DFT results

crystal, symmetry, case, method, result, observed
tetragonal BMg₃N₃, P4/mmm, +0.8% (001) biaxial strain, r2SCAN meta-GGA, V/N 10.8 Å^3/atom, unstrained BMg3N3 (P63/mmc): volume = 12.46 Å³/atom (diffraction)
Sc3RuAg2, P4/mmm, -, DFT (PBEsol), density of electronic states g(E) within roughly 0.4 eV on either side of the Fermi level 0.729 states/eV per atom, -